Computed values

compound; space group; case; method; remark; result; expt.
Cd4ZnHgS6; P1, #1; -; r2SCAN; -; harmonic average of the effective mass of holes over crystal directions 0.335 m_e; -
AuHg4; I4/m, #87; -; r2SCAN; -; V/N 24 Å3/atom; -
Ti; Fd-3m, #227; -; revTPSS; -; net magnetization 1.1 μB per atom; -
PuGa; Pm-3m, #221; -; PET-OMat-S (machine-learned potential); -; heat of formation -0.4 eV atom⁻¹; -
KBrI6; R-3m, #166; -; PET-OMat-S (machine-learned potential); doubtful: it relaxed to a cell whose proportions differ from the given one's by over 8%; heat of formation -0.6 eV atom⁻¹; -
Ta4Ir5Bi5; I-4, #82; on the lattice of Ta4Ir5Sb5; HSE06; -; "mean nearest-neighbour (NN) spacing 2.588 angstrom; mean radius of the first coordination shell around the bismuth site 2.915 angstrom"; -
CuAl2-type FeSn2; -; -0.8% biaxial strain in the (001) plane; PET-OMat-S (machine-learned potential); -; "elastic strain energy 1.363 meV per atom; mean in-plane stress σ∥ (positive = tensile) -1.439 GPa"; -
FeOBr; P2/c, #13; -; BEEF-vdW; -; calculated E_gap 0.5 eV; -
V3PtB4; Pmmm, #47; -; SG4; -; V/N 9 Å3/atom; -
AuCl3; P2_1/c, #14; -; rev-vdW-DF2; -; "strong optical absorption onset E_onset at 10 μm⁻¹ 1.538 eV; power reflection coefficient at 589 nm 28.36 %; refractive index at 589 nm 2.244; imaginary part of the refractive index at 589 nm 1.416; refractive index at 193 nm 2.005; imaginary part of the refractive index at 193 nm 0.272"; -
NbRhCu2Ni2; Imm2, #44; -; PBEsol; -; "electronic DOS in a window of about ±0.2 eV centered on the Fermi energy 0.701 states/eV per atom; Hill-averaged shear modulus GH 105.3 GPa; VRH-averaged elastic modulus E 274.3 GPa; Poisson's ratio (Voigt–Reuss–Hill average) 0.302; polycrystalline longitudinal elastic wave velocity vl 6.087 km s⁻¹; transverse elastic wave velocity in the polycrystal 3.242 km s⁻¹"; -
VWO4; Pmc2_1, #26; -; HSE06; doubtful: it includes the strain energy of another functional's geometry; heat of formation -2.2 eV atom⁻¹; -
NiGe; P213; +1% uniaxial strain along [111]; r2SCAN; -; "elastic strain energy 0.550 meV per atom; uniaxial stress (+ tensile, − compressive) 1.350 GPa"; -
HfNbPtS6; P3m1, #156; -; r²SCAN+D3(BJ); -; "a-axis lattice constant 3.513 angstrom; lattice parameter c 16.96 angstrom; calculated density 6.034 g cm⁻³; mean nearest-neighbour (NN) spacing 2.464 angstrom; minimum first-shell distance around Nb 2.501 angstrom; distance from niobium to the furthest atom in its first coordination sphere 2.501 angstrom"; -
Ga4Al2As3Sb3; P3m1, #156; -; PET-OMAD-S (machine-learned potential); -; heat of formation -0.2 eV atom⁻¹; -
demicheleite-(Br) (BiSBr); Pnma, #62; -; r²SCAN+D4; -; V/N 28 Å3/atom; volume 26.00 Å³/atom (diffraction)